First-principles data

| crystal | space group | case | experiment | theory | remark | result |
|---|---|---|---|---|---|---|
| ordered BiSbS1.5Te1.5 | No. 160 | (001)-plane biaxial strain: +3%, cell clamped out of plane | - | PBE+D3(BJ) | - | calculated direct gap Eg,dir 0.392 eV |
| tetragonal TlS | I4/mcm | - | volume 25.76 Å³/atom (diffraction) | PET-OMat-S (machine-learned potential) | - | volume per atom 27.7 Å^3/atom |
| TaFeBa2O6 | No. 123 | - | - | revPBE | not the ground state; doubtful: it includes the strain energy of another functional's geometry | E_f -2.54 eV/atom |
| SnZrHf2Se8 | No. 121 | - | - | r²SCAN | - | density ρ 6.844 g/cm3; mean nearest-neighbour distance 2.620 Å; unit-cell parameter a 6.507 Å; length of lattice vector c 13.74 Å; avg. NN distance at the Se site (2 neighbors) 2.661 Å |
| MoVGeSi3 | No. 38 | - | - | WC | - | volume per atom 13.4 Å^3/atom |
| hcp Au | - | - | - | SevenNet-l3i5 (machine-learned potential) | without LO-TO splitting | maximum zone-center phonon frequency (no LO-TO splitting) 107 1/cm |
| MoNbSi4 | Amm2 | - | - | GGA-PBEsol | - | volume per atom 14.0 Å^3/atom |
| NiRu3 | No. 47 | (001) biaxial strain, ε = +2% | - | LDA | - | average DOS within approximately ±0.2 eV of the Fermi level 1.214 states/eV per atom; ⟨vF⟩ 3.762 10⁵ m/s |
| Na3CuCl4 | P-43m | - | - | GGA-PBE | doubtful | hole effective mass (harmonic mean over directions) 7.559 mₑ |
| CoKO2 | No. 82 | (001) biaxial strain, ε = -0.75% | unstrained CoKO2 (P4/nmm): volume 14.36 Å³/atom (diffraction) | PET-OMat-S (machine-learned potential) | - | volume per atom 15.7 Å^3/atom |
| SbBr3 | No. 12 | uniaxial strain ∥ [100]: -2.4%, transverse dimensions constant | - | PBE+D3(BJ) | - | strain energy per atom 1.814 meV atom⁻¹; tension-positive uniaxial stress -0.655 GPa |
| SnZrSr2O6 | No. 12 | - | - | rigid-ion Morse (force field) | - | volume per atom 13.7 Å^3/atom |
| H2CoO2 | No. 164 | (0001)-plane biaxial strain: -1.5%, cell clamped out of plane | - | r2SCAN+rVV10 | - | calculated bandgap 0.00 eV |
| TaFeSe4 | - | 2D sheet, uniaxially strained by +3.6% along a shortest lattice vector | - | PET-MAD-S 1.6 (machine-learned potential) | - | lowest zone-centre optic mode frequency (negative when imaginary) 68.22 1/cm |
| Hg2SSe | P-4m2 | - | - | GGA-PBEsol | without LO-TO splitting | maximum zone-center phonon frequency (no LO-TO splitting) 227 1/cm |
| CoPtB2 | No. 11 | - | - | GGA-PBEsol | - | density ρ 12.43 g/cm3; mean nearest-neighbour distance 2.014 Å; unit-cell parameter a 4.080 Å; b 3.180 Å; length of lattice vector c 5.718 Å; ∠(a, c) of the conventional cell 96.84 deg |
| Mg2Ca2OF6 | No. 59 | (001) biaxial strain, ε = +2% | - | GGA-PBEsol | - | longest O bond length in the first coordination shell 2.264 Å; strain perpendicular to the (001) plane -1.338 % |
| CoVSi | No. 216 | - | - | GGA-PBE | - | electron effective mass m* 0.34 mₑ |
| ordered Zr0.5Ti0.5Ge0.5Si1.5 | No. 5 | - | - | GGA-PBE | - | minimum first-shell distance around Ti 2.654 Å; longest Ti bond length in the first coordination shell 3.344 Å |
| ordered W0.75Mo0.25O3 | No. 123 | (110)-plane biaxial strain: +2%, cell clamped out of plane | - | LDA | - | mean nearest-neighbour distance 1.915 Å; minimum first-shell distance around O 1.907 Å; longest O bond length in the first coordination shell 1.931 Å |
| HfMgK2O4 | No. 12 | under uniaxial strain of +2% in the [001] direction | - | GLLB-SC | - | electron effective mass m* 1.01 mₑ |
| ordered Nb0.5Ta0.5Mo | No. 225 | in the NbWMo2 lattice | - | GGA-PBEsol | - | average DOS within approximately ±0.2 eV of the Fermi level 0.564 states/eV per atom; ⟨vF⟩ 8.321 10⁵ m/s |
| ordered In0.4Ga0.2Al0.4P | No. 8 | (010)-plane biaxial strain: -3%, cell clamped out of plane | - | GFN1-xTB (tight binding) | - | strain energy per atom 23.36 meV atom⁻¹; mean in-plane normal stress in the tension-positive convention -5.705 GPa |
| SbVSe4 | P-6m2 | +1% biaxial strain in the (11-20) plane | - | LDA | - | net magnetic moment μ 0.15 Bohr magnetons per atom |
| AuIn2 | Fm-3m | -0.5% biaxial strain in the (001) plane | - | MACE-MPA-0 (machine-learned potential) | - | strain energy per atom 0.281 meV atom⁻¹; mean in-plane normal stress in the tension-positive convention -0.362 GPa |
| Li4GeSiTe6 | Cm | - | - | GGA-PBE | - | density ρ 4.012 g/cm3; mean nearest-neighbour distance 2.618 Å; unit-cell parameter a 7.764 Å; b 13.38 Å; length of lattice vector c 7.122 Å; ∠(a, c) of the conventional cell 90.33 deg |
| Zn3CdMg2O6 | No. 47 | (001) biaxial strain, ε = -0.8% | - | r²SCAN | - | strain energy per atom 1.438 meV atom⁻¹; mean in-plane normal stress in the tension-positive convention -2.721 GPa |
| AlYO3 | No. 155 | - | - | GGA-PBE | - | calculated bandgap 4.15 eV |
| cotunnite-type BaCl2 | - | - | - | HSE06@PBE | - | calculated bandgap 6.46 eV |
| cubic AlP | - | - | static permittivity 9.8 (compilation) | LDA | - | static dielectric constant ε0 10.5 |
| ReMoSe4 | - | 2D sheet | - | GGA-PBE | - | average DOS within approximately ±0.2 eV of the Fermi level 0.473 states/eV per atom |
| Co3Fe | No. 221 | - | - | GGA-PBE | - | DOS at the Fermi level 0.874 states/eV per atom; ⟨vF⟩ 3.543 10⁵ m/s; DOS spin polarization near EF -65.81 %; largest single-site spin moment (m_max) 2.322 Bohr magnetons |